Computed values

Calculations on a freestanding sheet of ordered GeS0.5Se0.5 (+1% in-plane biaxial strain) with PBE yield a calculated energy band gap of 1.5 eV.
Calculations on ordered Cd0.5Zn0.5O (space group P3m1) with HSE03 yield a calculated energy band gap of 1.2 eV.
With RPBE, we obtain for Ti3V2CN4 (space group R3m) (at 9 GPa) a calculated energy band gap of 0.0 eV.
Calculations on BFe3Ga (space group Pm-3m) (↑↓↑↓ spin stacking of (111) planes) with WC yield a calculated energy band gap of 0.0 eV.
Calculations on ordered Ga0.4In0.6P (space group Imm2) with HSE06@PBE yield a calculated energy band gap of 1.7 eV.
Measurements on unstrained CsSnI2Br (phase not stated) find an optical gap of 1.37 eV (Tauc plot). Calculations on CsSnI2Br perovskite (space group P4/mmm) (+0.75% uniaxial strain along [100]) with PBEsol (remark: doubtful: the gap is so narrow that the bands may be crossed or inverted) yield a calculated energy band gap of 0.1 eV.
Calculations on N3TaTiW (space group Pm) (at a pressure of 4.5 GPa) with PBEsol yield a calculated energy band gap of 0.0 eV.
Measurements on unstrained Ga2AsP (alloy, F-43m) find a band gap of 2.0 eV (300 K). Calculations on Ga2AsP (space group Cm) (+2% uniaxial strain along [001]) with HSE06@PBE yield a calculated energy band gap of 1.8 eV.
As measured, NaPSn (P63mc) has a band gap of 0.95 eV (powder, diffuse reflectance). Calculations on NaPSn (space group P6_3mc) with PBE+D3(BJ) yield a calculated energy band gap of 0.6 eV.
Calculations on GaSeTeTl (space group P4mm) with WC yield a calculated energy band gap of 0.0 eV.
When unstrained AgI (P63mc) is measured, the band gap is 2.8 eV. Calculations on silver monoiodide-IV ((001) plane strained biaxially by +3%, remaining dimensions unchanged) with r2SCAN0 yield a calculated energy band gap of 3.3 eV.
Calculations on Al6As5P (space group P3m1) (keeping the Ga6PAs5 lattice) with LDA yield a calculated energy band gap of 1.2 eV.
Calculations on BGaN2 (space group P3m1) ((0001) biaxial strain, ε = +0.8%) with HSE06@PBE yield a calculated energy band gap of 4.5 eV.
Calculations on HfS4Sn (space group Imma) with PBEsol yield a calculated energy band gap of 0.3 eV.
As measured, In0.5Ga0.5P (R3m) has a band gap of 1.85 eV (CuPt-ordered, 298 K, ordered alloy, smallest gap observed). With HSE06@PBE, we obtain for CuPt-type In0.5Ga0.5P a calculated energy band gap of 1.2 eV.
With PBE, we obtain for cristobalite-type boron arsenate (space group I-4) a calculated energy band gap of 4.6 eV.
Calculations on a freestanding sheet of BaGeO2 (keeping the PbGeO2 lattice) with HSE06 yield a calculated energy band gap of 2.7 eV.
Calculations on As4IKO6 (space group P6/mmm) with WC yield a calculated energy band gap of 2.3 eV.
Calculations on ReS4W (space group Pm) (uniaxially strained by +3% along [100]) with rSCAN yield a calculated energy band gap of 0.0 eV.
Experiment gives unstrained InS (orthorhombic, Pnnm) a band gap of 1.9 eV. With PBE+D3(BJ), we obtain for InS (space group R3m) (on the lattice of InSe) a calculated energy band gap of 0.4 eV.
Calculations on O5SbTa (space group I4mm) with PBE+U yield a calculated energy band gap of 1.9 eV.
Measurements on AgInS2 (I-42d) find a band gap of 1.87 eV (chalcopyrite, 300 K). Calculations on chalcopyrite AgInS2 (space group I-42d) with HSE06 yield a calculated energy band gap of 1.4 eV.
Calculations on Ge2O8SiZr (space group Cmm2) with HSEsol yield a calculated energy band gap of 4.3 eV.
Measurements on unstrained CaTiO3 (perovskite) find a band gap of 3.5 eV (approximate value). Calculations on CaTiO3 (space group Pm-3m) (on the lattice of SrTiO3) with GW (G₀W₀@PBE) yield a calculated energy band gap of 3.2 eV.